DFT results

crystal; symmetry; system; functional; volume [Å³/atom]; measured
BeCd3Te4; I-42m; -; DFT (r2SCAN); 31.6; -
Ag3Tl2BiO6; C2/m; +1.6% biaxial strain in the (100) plane; vdW-DF-cx; 17.4; -
Pb3MgSe2Te2; R3m; +2% biaxial strain in the (10-10) plane; SevenNet-0 (machine-learned potential); 30.7; -
SrInAlTe4; P4/nbm; -; PET-MAD-S 1.6 (machine-learned potential); 35.5; -
ZrSn2C3; Imm2; -; PET-OMat-S (machine-learned potential); 16.6; -
BCl; P42/nmc; at 0.5 GPa; DFT (LDA); 17.9; BCl (P42/nmc) at ambient pressure: volume 22.29 Å³/atom (diffraction)
PtNiSi; P3m1; +3.6% uniaxial strain along [1-100]; AM05; 13.1; -
Mg2Ge2PBiAs2; C2; -; DFT (r2SCAN); 26.0; -
BaCa3S4; P4/mmm; at 2 GPa; DFT (PBEsol); 24.3; -
Ga2SiSe; I-42d; -1% biaxial strain in the (100) plane; DFT (r2SCAN); 22.9; -
PdBi2; Pa-3; -; DFT (LDA); 25.0; PdBi2 (I4/mmm): volume 24.46 Å³/atom (diffraction)
MgAl2O4 spinel; Fd-3m; -; DFT (PBEsol); 9.5; volume 9.87 Å³/atom (diffraction)
WNi3; Pm-3n; -; DFT (PBEsol); 11.7; -
tetragonal molybdenum digermanide; -; -; DFT (PBEsol); 14.9; MoGe2 (Pnma): volume 15.65 Å³/atom (diffraction)
Co9Ni2Ir; P-62m; -; SOGGA11; 11.8; -
ZrTi2Ru; P4mm; -; DFT (PBEsol); 16.7; -